{"compound": "CaZn2P2", "space_group": "P-3m1", "method": "DFT-PBE", "volume [Å³/atom]": 19.4, "experiment": "volume = 19.31 Å³/atom (diffraction)"}
{"compound": "Cs₄I₃Cl", "space_group": "Im-3m, cubic", "method": "DFT-PBE", "volume [Å³/atom]": 45.0}
{"compound": "tetragonal LaC2", "space_group": "I4/mmm", "system": "at 12 GPa", "method": "DFT-PBEsol", "volume [Å³/atom]": 14.9, "experiment": "LaC2 (I4/mmm) at ambient pressure: volume = 16.95 Å³/atom (diffraction)"}
{"compound": "Al₂SrSi₂", "space_group": "P-3m1, trigonal", "method": "vdW-DF-C09", "volume [Å³/atom]": 22.4}
{"compound": "Al₃Sr₂BaSi₃H₃", "space_group": "R3, rhombohedral", "method": "DFT (LDA)", "volume [Å³/atom]": 18.6}
{"compound": "TaTiC", "space_group": "P3m1, trigonal", "method": "DFT-PBEsol", "volume [Å³/atom]": 13.1}
{"compound": "dolomite CaMgC2O6", "space_group": "R-3", "system": "-1% biaxial strain in the (0001) plane", "method": "PET-OMat-S (machine-learned potential)", "volume [Å³/atom]": 10.9, "experiment": "unstrained CaMgC2O6 (R-3): volume = 10.67 Å³/atom (diffraction)"}
{"compound": "LiHf₂", "space_group": "I4/mmm, tetragonal", "method": "DFT-r2SCAN", "volume [Å³/atom]": 20.9}
{"compound": "B2 CuY", "method": "DFT-PBEsol", "volume [Å³/atom]": 20.1}
{"compound": "ceria (CeO2)", "space_group": "Fm-3m", "system": "-1% biaxial strain in the (001) plane", "method": "DFT-PBEsol", "volume [Å³/atom]": 12.9, "experiment": "unstrained CeO2 (Fm-3m): volume = 13.20 Å³/atom (diffraction)"}
{"compound": "zincblende aluminum arsenide", "space_group": "F-43m, cubic", "system": "uniaxial strain ∥ [001]: +1.6%", "method": "r2SCAN+D3(BJ)", "volume [Å³/atom]": 22.8, "experiment": "unstrained AlAs (F-43m): volume = 22.67 Å³/atom (diffraction)"}
{"compound": "TiPbS₃", "space_group": "P4mm, tetragonal", "method": "SevenNet-0 (machine-learned potential)", "volume [Å³/atom]": 24.7}